Compound; Symmetry; Method; Atomic volume [Å³/atom]; observed
tungsten(VI) oxytetrafluoride; No. 2; SCAN; 14.4; WOF4 (C2/m): volume 14.86 Å³/atom (diffraction)
ScPd; Pm-3m; LAK; 18.7; volume 17.69 Å³/atom (diffraction)
rocksalt baria; -; r2SCAN, at 300 K with vibrations; 21.6; -
tantalum(III) chloride; No. 12; revTPSS; 29.3; TaCl3 (Fd-3m): volume 41.17 Å³/atom (diffraction)
B2 ScCu; -; PBEsol; 16.6; volume 17.26 Å³/atom (diffraction)
antifluorite dipotassium monoxide; -; AM05; 21.8; volume 22.22 Å³/atom (diffraction)
Cu12Sb4S13; I-43m; r2SCAN; 18.9; volume 19.00 Å³/atom (295 K, diffraction)
CsInTe2; No. 15; PBEsol; 42.2; volume 42.56 Å³/atom (293 K, diffraction)
dolomite CaMg(CO3)2; R-3; LDA; 10.2; volume 10.71 Å³/atom (diffraction)
Ba6Al4(B6O13)(B6O14)(BO3)2; P-1; optB86b-vdW; 12.5; volume 12.44 Å³/atom (290 K, diffraction)
arsenous iodide; No. 148; HSE06; 47.6; volume 40.19 Å³/atom (diffraction)
antifluorite disodium selenide; -; PBEsol; 26.0; volume 26.31 Å³/atom (diffraction)
Lu; P63/mmc; PBE0; 30.4; volume 29.69 Å³/atom (diffraction)
ilmenite FeTiO3; R-3; LDA; 9.8; volume 10.53 Å³/atom (diffraction)
BaSO4; Pnma; MS2; 14.5; volume 14.46 Å³/atom (diffraction)
double perovskite barium zinc tungstate; -; vdW-DF2; 14.6; volume 13.37 Å³/atom (diffraction)